First-principles data

PET-OMat-S (machine-learned potential) predicts that CaCO3 in Pnma, #62 (+1.6% biaxial strain in (001), no Poisson relaxation) has a strain energy per atom of 3.369 meV per atom and an average in-plane stress (tensile positive) of 2.523 GPa.

SevenNet-0 (machine-learned potential) gives orthorhombic La2TiO5 (-2% (010) biaxial strain) a strain energy per atom of 6.618 meV per atom and an average in-plane stress (tensile positive) of -3.396 GPa.

PBE+D3(BJ) predicts that TaReS2Se2 in P-6m2, #187 has a volume of 19.3 Å³/atom.

PBEsol0 gives Cd5HgS5Se in P3m1 (at 0.5 GPa) a computed direct band gap of 1.912 eV.

PBE gives CoCuAl in Pm a volume of 12.4 Å³/atom.

LDA predicts that MnFe4Co3 in Pm (-0.5% uniaxial strain along [001]) has a density of electronic states g(E) within roughly 0.2 eV on either side of the Fermi level of 1.257 states/eV per atom, a spin polarization near E_F of -3.19 % and a largest atomic spin magnetic moment of 2.409 Bohr magnetons.

MACE-MPA-0 (machine-learned potential) predicts that CaSrHf2O6 in P4/mmm, #123 (5 GPa) has a volume of 13.6 Å³/atom.

PBE predicts that Ni2InSb in Fm-3m (remark: without LO-TO splitting) has a maximum zone-center phonon frequency (no LO-TO splitting) of 144 cm-1.

PET-OMat-S (machine-learned potential) predicts that ScAlN2 in R-3m, #166 (ε_[11-20] = +3%, uniaxial) has a volume of 10.2 Å³/atom.

rev-vdW-DF2 gives pyrite-type PtAs2 a bulk modulus K of 136 GPa. In the lab, it shows a bulk modulus of 220 GPa (high-pressure equation of state).

r2SCAN gives HfZr5N6 in C2/m, #12 (remark: doubtful: it includes the strain energy of another functional's geometry) a ΔE_f of -2.00 eV atom⁻¹.

GFN1-xTB (tight binding) gives In2Al3P3As2 in R3m, #160 (+0.8% (0001) biaxial strain) a volume of 23.6 Å³/atom.